Volume: calculated and measured

BaAu2 (P6/mmm): calculated: SCAN 28.28 Å³/atom; DFT-HSE06 28.8 Å³/atom; DFT-r2SCAN 28.38 Å³/atom; DFT-PBEsol 27.19 Å³/atom; PET-MAD-S 1.6 (machine-learned potential) 28.24 Å³/atom; DFT-PBE 29.1 Å³/atom; r2SCAN+rVV10 27.6 Å³/atom; r2SCAN+D3(BJ) 27.85 Å³/atom | measured: 27.44 Å³/atom (diffraction)
C6H9ClN2O6S (P21): calculated: r2SCAN+rVV10 9.6 Å³/atom | measured: 10.12 Å³/atom (293 K, diffraction)
NbCoSn (F-43m): calculated: r2SCAN+rVV10 17.23 Å³/atom; DFT-PBEsol 17.04 Å³/atom; DFT-HSE06 17.04 Å³/atom; DFT-PBE 17.68 Å³/atom; PET-OMat-S+D3(BJ) (machine-learned potential) 17.24 Å³/atom; DFT (LDA) 16.58 Å³/atom; SevenNet-0+D3(BJ) (machine-learned potential) 17.26 Å³/atom; DFT-r2SCAN 17.38 Å³/atom | measured: 17.53 Å³/atom (diffraction); 17.57 Å³/atom (diffraction)
CePt3Al5 (Pnma): calculated: DFT-r2SCAN 17.39 Å³/atom | measured: 17.29 Å³/atom (291 K, diffraction)
NdOs4B4 (P42/n): calculated: DFT-r2SCAN 12.77 Å³/atom; DFT-PBE 12.92 Å³/atom; r2SCAN+rVV10 12.69 Å³/atom | measured: 12.71 Å³/atom (diffraction)
TmIn3 (Pm-3m): calculated: MACE-MPA-0 (a learned potential that was trained on PBE), at its own relaxed structure and not DFT's 24.68 Å³/atom; DFT (LDA) 22.37 Å³/atom; PBE+D3 23.62 Å³/atom; rev-vdW-DF2 24.02 Å³/atom; r2SCAN0 23.73 Å³/atom; DFT-r2SCAN 23.94 Å³/atom; PBE0 24.09 Å³/atom; DFT-PBE 24.71 Å³/atom | measured: 23.53 Å³/atom (diffraction)
KCdGeAs2 (P-1): calculated: DFT-r2SCAN 26.74 Å³/atom; r2SCAN+rVV10 25.93 Å³/atom | measured: 26.13 Å³/atom (173 K, diffraction)
orthorhombic TlI: calculated: rev-vdW-DF2 38.96 Å³/atom; revPBE 44.45 Å³/atom; revTPSS 38.89 Å³/atom; DFT-PBE 42.45 Å³/atom; DFT-r2SCAN 40.22 Å³/atom; DFT (LDA) 34.61 Å³/atom; PET-MAD-S 1.6 (machine-learned potential) 40.1 Å³/atom; DFT-PBEsol 36.95 Å³/atom | measured: 38.86 Å³/atom (diffraction)
C6H10Cl4CuN8 (P21/c): calculated: r2SCAN+rVV10 11.07 Å³/atom | measured: 11.56 Å³/atom (150 K, diffraction)
Ba2Cr7O14 (R-3m): calculated: r2SCAN+U 11.57 Å³/atom | measured: 11.13 Å³/atom (diffraction)
C6H11Cl13N2Zn6 (C2): calculated: r2SCAN+rVV10 16.66 Å³/atom | measured: 17.30 Å³/atom (120 K, diffraction)
CsH3PO3F (P21/c): calculated: r2SCAN+rVV10 13.34 Å³/atom | measured: 13.86 Å³/atom (diffraction)